tetragonal Ge3Si (space group P-4m2, no. 115) by r2SCAN meta-GGA → volume 22.0 Å^3/atom
orthorhombic BaOsIrB2 (space group Cccm, no. 66) by r2SCAN meta-GGA → volume 18.1 Å^3/atom
ScGaN2 (space group Pna21) by r2SCAN meta-GGA → volume 12.8 Å^3/atom
BaSn2WO6 (space group R-3) by r2SCAN meta-GGA → volume 16.4 Å^3/atom
LuCo2Si2 (space group I4/mmm) by r2SCAN meta-GGA → volume 13.9 Å^3/atom
monoclinic Cs2Cd2Te3 (space group C2/c, no. 15) by r2SCAN meta-GGA → volume 42.0 Å^3/atom
tetragonal Tb4MgAs4Te (space group I-4, no. 82) by r2SCAN meta-GGA → volume 25.2 Å^3/atom
triclinic Li5Cu3Ti3GeO12 (space group P-1, no. 2) by r2SCAN+U → volume 9.9 Å^3/atom
rhombohedral Zr3B4N (space group R-3m, no. 166) by DFT (PBEsol) → volume 10.5 Å^3/atom
rhombohedral CsPt2S3 (space group R-3m, no. 166) by optB86b-vdW → volume 25.4 Å^3/atom
LiPbZrVO6 (space group R3) by r2SCAN meta-GGA → volume 12.1 Å^3/atom
cubic MnFeNiSi (space group F-43m, no. 216) by r2SCAN meta-GGA → volume 11.1 Å^3/atom
monoclinic V3Ru5CuGe (space group Cm, no. 8) by r2SCAN meta-GGA → volume 13.2 Å^3/atom
rhombohedral Sn2AsTe (space group R-3m, no. 166) by r2SCAN+rVV10 → volume 27.1 Å^3/atom
rhombohedral RhPt (space group R-3m, no. 166) by r2SCAN meta-GGA → volume 14.5 Å^3/atom
β′-molybdenum trioxide by r2SCAN meta-GGA → volume 13.4 Å^3/atom; vs observed: volume = 13.18 Å³/atom (diffraction)
rhombohedral Li3Nb5O14 (space group R3, no. 146) by HSE06 hybrid DFT → volume 11.3 Å^3/atom
cubic Fe2HfGe (space group Fm-3m, no. 225) by r2SCAN+rVV10 → volume 12.9 Å^3/atom
cubic SrThAsP (space group F-43m, no. 216) by r2SCAN+rVV10 → volume 28.4 Å^3/atom
tetragonal Li3CaHf8Zr4N16 (space group I4/mmm, no. 139) by r2SCAN meta-GGA → volume 11.4 Å^3/atom
half-Heusler NbIrGe by r2SCAN meta-GGA → volume 17.9 Å^3/atom; vs observed: NbIrGe (Pnma): volume = 15.52 Å³/atom (diffraction)
rhombohedral Sr2Cu3Zn8Al6 (space group R-3m, no. 166) by DFT (PBEsol) → volume 16.1 Å^3/atom
cubic Cu4CdZnO8 (space group F-43m, no. 216) by r2SCAN meta-GGA → volume 10.7 Å^3/atom
monoclinic Li4Al3Ti3Nb5O25 (space group Cm, no. 8), spin polarisation off by r2SCAN meta-GGA → volume 11.6 Å^3/atom
trigonal LiSr6Y2O9 (space group P-31m, no. 162) by r2SCAN meta-GGA → volume 15.6 Å^3/atom
tetragonal CsIn2SbAs (space group I4mm, no. 107) by r2SCAN meta-GGA → volume 35.5 Å^3/atom
monoclinic Ti2WO7 (space group C2/m, no. 12) by r2SCAN+U → volume 12.7 Å^3/atom
Pt2B (space group P63/mmc) by r2SCAN meta-GGA → volume 12.8 Å^3/atom
trigonal KY2CuO4 (space group P-3m1, no. 164) by r2SCAN+U → volume 15.7 Å^3/atom
AlSi3C3N (space group R3m) by r2SCAN+rVV10 → volume 10.3 Å^3/atom
monoclinic Na3Cu9Hf4Ti2O18 (space group C2, no. 5) by r2SCAN meta-GGA → volume 12.9 Å^3/atom
rhombohedral W5B4C3 (space group R3m, no. 160) by r2SCAN meta-GGA → volume 9.8 Å^3/atom